Calculated properties

1. monoclinic Cr2LiF6 [No. 15]: r2SCAN E_form -3.00 eV/atom
2. monoclinic NbFeTe2 [No. 14]: r2SCAN+rVV10 ρ_calc 7.05 g/cm3, decomposition energy ΔEd (compound minus competing phases) 50 meV/atom, atomization energy per atom 4.54 eV/atom, density of states at the Fermi level 0.27 per eV per atom
3. Ti2V2C3P [P63/mmc]: r2SCAN largest local moment 0.12 Bohr magnetons, Js 0.04 T, magnitude of the spin polarisation of the Fermi-level density of states 11 %, energy change from FM to the most stable non-FM ordering 0.6 meV per magnetic atom
4. monoclinic hafnium(III) iodide (HfI3) [No. 12]: HSE06 E_form -0.98 eV/atom
5. monoclinic OsCaSiO5 [No. 15]: r2SCAN largest local moment 0.65 Bohr magnetons, Js 0.00 T, energy change from FM to the most stable non-FM ordering -119.6 meV per magnetic atom
6. monoclinic PbBeO4H4 [No. 5]: r2SCAN+rVV10 E_form -1.47 eV/atom
7. Mn2CoGa [P4122]: r2SCAN magnetization M 0.00 μ_B/atom; vs experiment: Mn2CoGa (F-43m): saturation moment per atom 0.505 μB (polycrystal, SQUID magnetometry at 5 K in 5 T)
8. β-silver bismuth diselenide: r2SCAN magnetization M 0.00 μ_B/atom
9. tetragonal BiY2O2 [No. 139]: PBE atomic volume 20.5 A^3/atom
10. rhombohedral Ni6MnH3 [No. 146]: r2SCAN largest local moment 3.23 Bohr magnetons, Js 0.87 T, magnitude of the spin polarisation of the Fermi-level density of states 62 %, energy change from FM to the most stable non-FM ordering 95.9 meV per magnetic atom
11. monoclinic W2YB2 [No. 15]: PBE magnetization M 0.00 μ_B/atom
12. tetragonal LaCsF4 [No. 123]: r2SCAN+rVV10 ρ_calc 4.97 g/cm3